Computed values

When a sheet of MoSTe is calculated with LDA, the heat of formation is -0.56 eV atom⁻¹.

We ran PET-OMat-S (machine-learned potential) on orthorhombic TiNbSiGe (space group Pmm2) (remark: doubtful: it relaxed to a cell whose proportions differ from the given one's by over 8%) and found that its heat of formation is -0.38 eV atom⁻¹.

When tetragonal Cu₆PdRhN₂ (space group P4/mmm) ((1+1) SL) is calculated with LDA (remark: doubtful), the near-Fermi-level density of states (DOS, window half-width ≈ 0.4 eV) is 0.402 states/eV per atom.

We ran LDA on orthorhombic WSiGe (space group Cmme) ((2+2) SL) and found that its heat of formation is -0.22 eV atom⁻¹.

As measured, W2N (Fm-3m) has a formation enthalpy of -17.2 kcal/mol (298 K). When W2N (space group R-3m) is calculated with LDA, the heat of formation is -0.37 eV atom⁻¹.

We ran PET-OMat-S (machine-learned potential) on PdAu (space group P-6m2) and found that its average volume per atom is 16.6 A^3/atom.

When rhombohedral Mg₃Zn₃S₄Se₂ (space group R3) ((1+1) SL) is calculated with GLLB-SC, the hole conductivity effective mass (directional harmonic mean) is 0.463 mₑ.

When trigonal Mg₆O₄SeS (space group P3̄m1) ((1+1) SL) is calculated with SCAN, the near-Fermi-level density of states (DOS, window half-width ≈ 0.4 eV) is 0.038 states/eV per atom.

We ran LDA on orthorhombic Ta₂NbCN₂ (space group Amm2) (remark: doubtful: it includes the strain energy of another functional's geometry) and found that its heat of formation is -1.18 eV atom⁻¹.

When CsLaHfZrO6 (space group Amm2) (2 + 2 superlattice) is calculated with r2SCAN, the CBM effective mass is 0.72 mₑ.

When a sheet of SiTe2 (two layers, turned 180°, Te over Si) is calculated with PBE+D3(BJ), the calculated band gap is 0.00 eV.

We ran HSE06 on tetragonal Mn₆Zn₂CN (space group P4/mmm) and found that its net spin moment is 2.02 μ_B/atom.

We ran PBE+D4 on tetragonal Cu₂AgIn (space group P4/mmm) and found that its near-Fermi-level density of states (DOS, window half-width ≈ 0.4 eV) is 0.269 states/eV per atom.

We ran PET-OMAD-S (machine-learned potential) on orthorhombic Li₂HfV (space group Pmmm) and found that its average volume per atom is 16.7 A^3/atom.

When trigonal ordered Mo₀.₅W₀.₅STe (space group P3m1) ((1+1) SL) is calculated with PBE+D3(BJ), the direction-averaged optical dielectric constant is 15.65 and the n_avg (long-wavelength limit, mean over directions) is 3.957.

When tetragonal ordered SnPbSeTe₀.₅S₀.₅ (space group P4/mmm) ((3+3) SL) is calculated with r2SCAN, the heat of formation is -0.46 eV atom⁻¹.

When Cu2InGaO4 (space group P-6m2) (2 + 2 superlattice) is calculated with PBE, the average volume per atom is 12.9 A^3/atom.

We ran HSE06@PBE on trigonal YLuO₃ (space group P3m1) ((3+3) SL) and found that its calculated band gap is 5.93 eV.

When orthorhombic Ti₂AlBi (space group Pmma) is calculated with SCAN, the near-Fermi-level density of states (DOS, window half-width ≈ 0.4 eV) is 0.738 states/eV per atom.

We ran LDA on an atomically thin sheet of WS₂ (bilayer, one layer rotated by 180°, S directly above W) and found that its calculated min. direct gap is 1.944 eV.

We ran PBEsol on hexagonal Li₂CuAgF₄ (space group P6̄m2) ((1+1) SL) and found that its near-Fermi-level density of states (DOS, window half-width ≈ 0.4 eV) is 0.267 states/eV per atom.

We ran HSE06 on an atomically thin sheet of WSSe and found that its calculated min. direct gap is 2.326 eV.

We ran PBE+D4 on a sheet of InSe (two layers, parallel, Se over a hollow) and found that its ionization energy is 5.62 eV.

When monoclinic SnPbGe₂P₂As₂ (space group Cm) ((2+2) SL) is calculated with revPBE+D3(BJ), the heat of formation is 0.03 eV atom⁻¹.

When WMoS4 (space group P-6m2) is calculated with PBE+D3(BJ), the direction-averaged optical dielectric constant is 12.18 and the n_avg (long-wavelength limit, mean over directions) is 3.489.

When tetragonal NiPdAgSn (space group P4/nmm) ((1+1) SL) is calculated with PBE (remark: doubtful: it includes the strain energy of another functional's geometry), the heat of formation is -0.18 eV atom⁻¹.

When trigonal ordered W₀.₅Mo₀.₅Se₀.₅S₀.₅Te (space group P3m1) ((1+1) SL) is calculated with PBE+D3(BJ), the mass density is 8.472 g/cm3, the mean nearest-neighbour (NN) spacing is 2.560 Å, the unit cell dimension a is 3.353 Å, the unit-cell edge length c is 13.01 Å, the mean separation ⟨d⟩ between sulfur and its 3 closest neighbors is 2.427 Å and the mean separation ⟨d⟩ between selenium and its 3 closest neighbors is 2.538 Å.

We ran PBE+D3(BJ) on trigonal ordered TlAlS₀.₅Se₁.₅ (space group P3m1) and found that its CBM effective mass is 0.10 mₑ.

When a sheet of CdCl2 is calculated with PBE+D3, the heat of formation is -1.13 eV atom⁻¹.

When hexagonal HfZrSO (space group P6̄m2) ((2+2) SL) is calculated with PBE, the heat of formation is -1.85 eV atom⁻¹.

As measured, MnCoSi (Pnma) has a volume of 12.34 Å³/atom (diffraction). We ran PET-OMat-S (machine-learned potential) on hexagonal MnCoSi (space group P6₃/mmc) and found that its average volume per atom is 11.3 A^3/atom.

When ZrN (Fm-3m) is measured, the volume is 11.99 Å³/atom (diffraction). When cubic ZrN is calculated with LDA, the average volume per atom is 11.6 A^3/atom.